First-principles data

Sr2EuCaMg2 (space group I4/mmm) by MACE-MPA-0 (machine-learned potential) (remark: not the ground state; without LO-TO splitting) -> maximum zone-center phonon frequency (no LO-TO splitting) 158 cm⁻¹
CaO6Pb2Sr (space group #26), constrained to the SrCaTi2O6 lattice by r²SCAN -> calculated E_g (direct) 1.971 eV
AgC2F2O6Rb5 (space group #6) by HSE06 -> formation energy per atom -1.79 eV per atom
Al2BGaN4 (space group #82), -3% biaxial strain parallel to (001) by r²SCAN -> volume per atom 9.1 Å^3/atom
BrCdCl5IrRb (space group #1) by GGA-PBEsol -> volume per atom 29.9 Å^3/atom
CoZnZr (space group #63), uniaxial [001] strain of -1.6% by r²SCAN -> lowest zone-center optical phonon frequency (negative if imaginary) 131.2 cm⁻¹
AuK5O2Te (space group #123) by HSE03+SOC -> calculated E_g (direct) 2.287 eV, harmonic mean of the directional hole effective masses 1.596 mₑ, modulus of rigidity (Hill average) 11.43 GPa, VRH-averaged elastic modulus E 29.54 GPa, elastic constant C11 42.54 GPa, elastic constant C12 8.70 GPa
InGa2P3 (space group Cmc21) by GGA-PBEsol -> volume per atom 21.7 Å^3/atom
KO2Cl (space group Cmcm) by GGA-PBEsol -> volume per atom 17.8 Å^3/atom; vs measured: volume 18.07 Å³/atom (293 K, diffraction)
Ir3Ru3W2 (space group #187) by GGA-PBEsol -> elastic constant C33 744.1 GPa, elastic constant C44 202.7 GPa, ν_H 0.246, polycrystalline longitudinal sound velocity 6.022 km/s, transverse acoustic velocity v_T in polycrystalline form 3.497 km/s, Debye characteristic temperature from elastic data 478.7 K
yttrium orthovanadate (space group #141), uniaxial [001] strain of +1.5% by r²SCAN -> E_strain 2.288 meV/atom, stress along the uniaxial loading direction (positive for tension) 3.763 GPa
CrB-type tantalum monoboride, [001] axis strained by +1.5%, remaining dimensions unchanged by mTASK -> DOS within ~0.2 eV of E_F 0.183 states/eV per atom, ⟨v_F⟩ 7.163 10⁵ m/s